Formula, Symmetry, Case, Theory, Remark, Result, experimental value
Ga3BP4, R3m, -, PBE, -, lattice constant a 3.732 Å; lattice constant c 36.86 Å; density 3.853 g/cm³; mean distance to the nearest neighbour 2.223 Å, -
ordered Ge0.2Sn0.8, R-3m, "+2.4% uniaxial strain along [010], other dimensions held", SevenNet-l3i5 (machine-learned potential), -, "energy relative to the unstrained cell 2.876 meV/atom; uniaxial stress, positive in tension 1.119 GPa", -
ZrWMnOs, I-4m2, -, PBE, -, volume 16 Å³/atom, -
PbSrSn2O6, I-42m, -, PBEsol, doubtful: it includes the strain energy of another functional's geometry, formation energy -1.9 eV/atom, -
ordered TiSi0.75Ge0.25, P2/m, -, AM05, -, density of states within about 0.2 eV of the Fermi level 0.519 states/eV per atom, -
GaAlB3N5, R3m, +0.75% biaxial strain in the (11-20) plane, PBEsol, -, lattice constant c 34.83 Å; density 4.179 g/cm³; mean distance to the nearest neighbour 1.630 Å; shortest distance from Ga to its first shell of neighbours 1.835 Å; longest distance from Ga to its first shell of neighbours 1.905 Å; strain normal to the (11-20) plane -0.403 %, -
ordered AlP0.5As0.25Sb0.25, Cm, -1.5% uniaxial strain along [010], PBE, -, longest distance from Sb to its first shell of neighbours 2.657 Å; mean transverse strain 0.359 %, -
Ba4InNbO8, C2/m, +2% biaxial strain in the (100) plane, r2SCAN, -, volume 17 Å³/atom, -
cubic chromium nitride, -, -, r²SCAN+rVV10, not the ground state; doubtful, volume 9 Å³/atom, volume 8.92 Å³/atom (diffraction)
Sr2BiTaO6, Amm2, +1% biaxial strain in the (010) plane, PBEsol, -, theoretical band gap 1.0 eV, -
AuBSi, P6_3/mmc, -, PBEsol, doubtful, lattice constant c 7.997 Å, -
PrMnCo, Ima2, +2.4% biaxial strain in the (001) plane, PBE, -, volume 16 Å³/atom, -
BiAlSb2Te6, R3m, "+2.4% biaxial strain in the (0001) plane, other dimensions held", r²SCAN+D3(BJ), -, "energy relative to the unstrained cell 10.13 meV/atom; mean in-plane stress, positive in tension 2.057 GPa", -
zinc-blende GaN, F-43m, +2.4% biaxial strain in the (001) plane, PBE+D3(BJ)-ATM, -, static dielectric constant 11, "unstrained GaN (zincblende, F-43m): static permittivity 9.4 (300 K)"
GeSi5, Pmma, at 1.5 GPa, HSEsol, -, theoretical smallest direct gap 1.243 eV, -
bcc iron, -, -, PBE, -, lattice constant a 2.831 Å; density 8.175 g/cm³; mean distance to the nearest neighbour 2.452 Å; shortest distance from Fe to its first shell of neighbours 2.452 Å; longest distance from Fe to its first shell of neighbours 2.452 Å, "a = 2.866 Å (bcc, polycrystal, 298 K, high-purity vacuum-melted iron), density 7.8 g/cm³ (bcc)"